Cd6HfO8 (Fm-3m), same cell size and shape as Ca6HfO8 / MACE-MPA-0 (machine-learned potential) (remark: without LO-TO splitting) / top zone-centre optical mode 566 1/cm
YGaAl3N5 (Imm2), same cell size and shape as InGaAl3N5 / DFT-r2SCAN / calculated smallest direct gap 2.597 eV
CdIn2GeSbAs3 (Cm), [010] axis strained uniaxially by -1.5% / DFT-r2SCAN / lattice parameter a 8.714 angstrom / b-axis lattice constant 8.586 angstrom / c-axis lattice parameter 7.409 angstrom / theoretical density 5.594 g/cm³ / average nearest-neighbor distance ⟨dNN⟩ 2.545 angstrom / d_min(Sb–first shell) 2.628 angstrom
Rb4AuBr2Cl (P2/m) / DFT-r2SCAN (remark: without LO-TO splitting) / top zone-centre optical mode 110 1/cm
Cu2Si (Fm-3m) / vdW-DF3-opt1 (remark: without LO-TO splitting) / top zone-centre optical mode 332 1/cm
ordered Sr0.5Ca0.5TiO3 (R3) / DFT-r2SCAN / maximum zone-centre vibrational frequency of the computational cell 723.8 1/cm / ΔE_mix vs. R-3 CaTiO3 and R-3 SrTiO3 0.098 meV/atom
FrLuTe2 (P63/mmc) / HLE16 / reciprocal of the direction-averaged inverse hole effective mass 0.590 m_0
Ti2NbSn (Cmcm) / DFT (LDA) / DOS within ~0.2 eV of EF 0.938 states/eV per atom
Ta4Ge3Sn (Pm) / DFT-PBEsol / mean atomic volume 18.7 Å3/atom
ordered Ta0.5Nb0.5As0.5P0.5 (Pmm2), biaxially strained by -3% in the (001) plane, cell otherwise fixed / DFT-r2SCAN / lowest zone-center optical phonon frequency (negative if imaginary) 71.89 1/cm
hcp Co (P6_3/mmc), [1-100] axis strained uniaxially by -2% / DFT-r2SCAN / mean atomic volume 10.6 Å3/atom; vs experiment: unstrained Co (P63/mmc): volume 11.08 Å³/atom (diffraction)
Cs2K3NaH4Cl2 (C2) / PET-MAD-S 1.6+D3(BJ) (machine-learned potential) / B0 13 GPa